Simulation summary

When a (010) film of Ni$_{2}$Pt (about 11 Å thick, with Fe for the outermost Ni) is calculated with HISS, the magnetic moment is 1.14 Bohr magnetons per atom. When the (100) surface of WCo3 (I4/mmm) (8.9 Å film) is calculated with optPBE-vdW, the magnetic moment is 0.30 Bohr magnetons per atom. We ran r²SCAN+rVV10 on Pb$_{3}$SnCo$_{8}$Mn$_{4}$ (#221) and found that its magnetic moment is 1.34 Bohr magnetons per atom. When a sheet of CrNbS$_{5}$ (#11) (2 layers) is calculated with GGA-PBEsol, the magnetic moment is 0.36 Bohr magnetons per atom. When RuFeP2 (Pmc21) is calculated with GGA-PBEsol, the magnetic moment is 0.03 Bohr magnetons per atom. We ran r²SCAN+rVV10 on the Ni$_{6}$CoHf$_{2}$(001) surface (#12) (11.9 Å film) and found that its magnetic moment is 0.29 Bohr magnetons per atom. We ran r²SCAN on a (110) film of ZnIrMnTi (about 8 Å thick, with Zr for the outermost Ti) and found that its magnetic moment is 0.77 Bohr magnetons per atom. When a (100) film of Ni$_{8}$Nb (about 11 Å thick ({110} on the underlying cubic axes), with Co for the outermost Ni) is calculated with HSEsol, the magnetic moment is 0.76 Bohr magnetons per atom. We ran GGA-PBEsol on SnCo$_{2}$Ti (#123) and found that its magnetic moment is 0.36 Bohr magnetons per atom. Measurements on SnCo2Ti (Fm-3m) find a saturation moment per atom of 0.49 μB. We ran GGA-PBEsol on the (010) surface of CrIr5 (Cmmm) (5.7 Å film) and found that its magnetic moment is 0.11 Bohr magnetons per atom. We ran HSE on the (110) surface of MgFeRhPt (F-43m) (6.4 Å film) and found that its magnetic moment is 1.10 Bohr magnetons per atom. We ran HISS on SnZnCoRh (#216) and found that its magnetic moment is 0.40 Bohr magnetons per atom. We ran GGA-PBEsol on Eu2O2S (P-3m1) and found that its magnetic moment is 2.40 Bohr magnetons per atom. When TiCr$_{2}$Ag$_{2}$Se$_{6}$ (#162) is calculated with HSEsol, the magnetic moment is 0.55 Bohr magnetons per atom. When PtNi$_{5}$Co$_{10}$ (#71) is calculated with N12, the magnetic moment is 1.21 Bohr magnetons per atom. We ran GGA-PBEsol on Pd$_{2}$Ni$_{3}$Fe$_{3}$ (#65) and found that its magnetic moment is 1.38 Bohr magnetons per atom. We ran LDA on VTaRuTiO$_{8}$ (#44) and found that its magnetic moment is 0.01 Bohr magnetons per atom. When FeCoPt4Ni2 (I4/mmm) is calculated with GGA-PBEsol, the magnetic moment is 0.90 Bohr magnetons per atom. When a sheet of Pt$_{2}$VSSe$_{5}$ (#8) (1 layer) is calculated with MVS, the magnetic moment is 0.11 Bohr magnetons per atom. When the NiCo$_{3}$SiGe(100) surface (#31) (3.7 Å film) is calculated with SOGGA, the magnetic moment is 0.73 Bohr magnetons per atom. When the MnV$_{10}$(001) surface (#12) (4.9 Å film) is calculated with r²SCAN (remark: doubtful), the magnetic moment is 0.66 Bohr magnetons per atom. When the Fe$_{8}$Si(101) surface (#139) (6.2 Å film) is calculated with GGA-PBEsol, the magnetic moment is 2.14 Bohr magnetons per atom. We ran HSE on Ag$_{2}$Au$_{6}$Mn (#12) and found that its magnetic moment is 0.51 Bohr magnetons per atom. When the Al$_{3}$PdCo$_{2}$(110) surface (#123) (5.9 Å film) is calculated with HSE12s, the magnetic moment is 0.54 Bohr magnetons per atom.